{"formula": "Pd-Pt-Al compound Pd2Pt2Al", "sg": "I4/mmm", "case": "+3% uniaxial strain parallel to [100]", "xc": "EAM (force field)", "strain-induced change in total energy [meV/atom]": 6.153, "uniaxial stress σ (positive in tension) [GPa]": 4.006}
{"formula": "ytterbium palladium boride YbPd3B2", "sg": "P6/mmm", "xc": "MACE-MPA-0 (machine-learned potential)", "E_f [eV/atom]": -0.40}
{"formula": "Rb4K8SbAsBi2", "sg": "Imm2", "case": "2 GPa", "xc": "PBE0", "calculated smallest direct gap [eV]": 1.256}
{"formula": "magnesium titanium sulfide MgTiS3", "sg": "C2/c", "xc": "TASK", "calculated smallest direct gap [eV]": 2.045}
{"formula": "triiron boride", "sg": "Pnma", "case": "+0.5% uniaxial strain parallel to [001]", "xc": "HSE06", "average DOS within approximately ±0.4 eV of the Fermi level [states/eV per atom]": 0.313, "spin polarization P close to the Fermi level [%]": -28.41, "maximum local spin moment [Bohr magnetons]": 3.048}
{"formula": "PtRh3Al4", "sg": "Im-3m", "xc": "HISS", "V/N [Å^3/atom]": 13.3}
{"formula": "gamma-TeO2", "sg": "P212121", "case": "+2% uniaxial strain along [001]", "xc": "rVV10", "V/N [Å^3/atom]": 15.7, "experimental value": "unstrained TeO2 (P212121): volume = 15.23 Å³/atom (diffraction)"}
{"formula": "molybdenum dioxide", "sg": "Pa-3", "case": "using the RuO2 cell parameters", "xc": "HSE06", "total magnetic moment per atom [Bohr magnetons per atom]": 0.67}
{"formula": "lanthanum nickel sulfide LaNi2S4", "sg": "I41/a", "case": "ferromagnetic", "xc": "PBE0", "V/N [Å^3/atom]": 19.4}
{"formula": "HgMg4S5", "sg": "I-4", "xc": "LAK", "calculated smallest direct gap [eV]": 3.214}
{"formula": "W-V-Mn compound W3VMn8", "sg": "P3m1", "xc": "r²SCAN", "a [angstrom]": 4.666, "lattice constant c [angstrom]": 7.640, "ρ [g/cm3]": 12.01, "average nearest-neighbor distance [angstrom]": 2.423, "distance from manganese to the closest atom in its first coordination shell [angstrom]": 2.241, "longest Mn–X distance (X = first-shell neighbor) [angstrom]": 2.761}
{"formula": "Co2ZrSi2", "sg": "I4/mmm", "xc": "r²SCAN", "V/N [Å^3/atom]": 13.3}
{"formula": "Sr3Zn6Al3PbGe2", "sg": "Fmm2", "xc": "PET-OMat-S (machine-learned potential)", "E_f [eV/atom]": -0.30}
{"formula": "Sn3Zr2SSe9", "sg": "P3m1", "xc": "PET-OMat-S+D3(BJ) (machine-learned potential)", "bulk modulus K [GPa]": 38}
{"formula": "hafnium tantalum platinum sulfide HfTa2Pt2S10", "sg": "C2/m", "case": "biaxial ε∥ = +3%, (001) plane", "xc": "BEEF-vdW", "average DOS within approximately ±0.4 eV of the Fermi level [states/eV per atom]": 0.330}
{"formula": "tungsten zinc silicide WZnSi2", "sg": "I-4m2", "xc": "HSE06", "average DOS within approximately ±0.2 eV of the Fermi level [states/eV per atom]": 0.431, "mean magnitude of the group velocity on the Fermi surface [10⁵ m/s]": 5.856}
{"formula": "Nb2Ti3V4", "sg": "P-3m1", "xc": "HSE06", "average DOS within approximately ±0.2 eV of the Fermi level [states/eV per atom]": 0.754}
{"formula": "NiTe2O6F2", "sg": "P-3", "xc": "r²SCAN+rVV10", "remark": "doubtful", "harmonic mean of the directional hole effective masses [mₑ]": 3.679}
{"formula": "calcium titanium tin oxide Ca2TiSnO6", "sg": "Fm-3m", "case": "using the Pb2TiSnO6 cell parameters", "xc": "HSEsol", "calculated bandgap [eV]": 4.62}
{"formula": "rhodium palladium arsenide RhPdAs", "sg": "P-62m", "xc": "PET-OMAD-S (machine-learned potential)", "lowest Γ-point phonon frequency excluding acoustic modes (imaginary reported as negative) [cm-1]": 72.92}
{"formula": "cooperite (platinum(II) sulfide)", "case": "ε_biax = +1.5% in the (001) plane, all other strains zero", "xc": "LDA", "remark": "doubtful: the gap is so narrow that the bands may be inverted", "harmonic mean of the directional hole effective masses [mₑ]": 0.370}
{"formula": "Pd-Ag-Ga compound Pd4AgGa", "sg": "Cmmm", "xc": "HSE06", "bulk modulus K [GPa]": 150}
{"formula": "aluminum vanadium niobium oxide AlVNb2O8", "sg": "Cm", "case": "ferromagnetic", "xc": "PBEsol", "V/N [Å^3/atom]": 12.1}
{"formula": "In-Pd-Sn-Bi compound InPd2SnBi", "sg": "C2/m", "xc": "MACE-MPA-0 (machine-learned potential)", "E_f [eV/atom]": -0.37}